Simulation summary

- C₈H₇ClO₂Ru (space group P1̄), (001) biaxial strain, ε = +2%: PET-MAD-S 1.6+D3(BJ) (machine-learned potential) volume 11.8 Å³/atom
- C6H4ClN3 (space group P-1), at 1.5 GPa: optPBE-vdW calculated band gap 2.74 eV
- Co1 Mn1 (space group Pm3̄m): MGGAC magnetic moment 2.05 μB/atom
- Li4OBr2 (space group I4/mmm): r2SCANh calculated smallest direct gap 6.402 eV
- Bi2Ir2O7 (space group Fd-3m): TPSS (remark: doubtful: it includes the strain energy of another functional's geometry) formation energy -1.04 eV/atom
- Ba3 Ge2 Si2 (space group Immm), under 6 GPa: LDA density of states within about 0.2 eV of the Fermi level 0.544 states/eV per atom
- As2 Ga4 N1 P1 (space group C2): r2SCAN energy relative to the P-4m2 order -3.666 meV/atom
- As1 Sc4 Se3 Te1 (space group P1̄), ordered P1̄ structure with 44% unlike-atom pairs: r2SCAN+SOC (remark: doubtful: it includes the strain energy of another functional's geometry) formation energy -1.70 eV/atom
- Sc6HfZrO2 (space group Cm): MACE-MPA-0 (machine-learned potential) volume 19.1 Å³/atom
- Ti2MoGe2 (space group P4/mbm): r2SCAN formation energy -0.60 eV/atom
- Cd1 Cs4 Mg1 Sn2 (space group C2/m), ordered C2/m structure with 100% unlike-atom pairs: r2SCANh calculated band gap 0.84 eV
- 1T-TiS₂ (space group P3̄m1), [0001] axis strained uniaxially by -2%: rev-vdW-DF2 volume 18.3 Å³/atom [measured: unstrained TiS2 (P-3m1): volume 18.96 Å³/atom (diffraction)]